Computed values

At the HSEsol level, a nanosheet of rucklidgeite (PbBi2Te4) [R-3m, no. 166] (2 layers) shows a theoretical band gap of 1.01 eV. In experiments on PbBi2Te4 (R-3m), the band gap is 0.23 eV (an indirect gap, at 17 K, by angle-resolved photoemission, on a single crystal).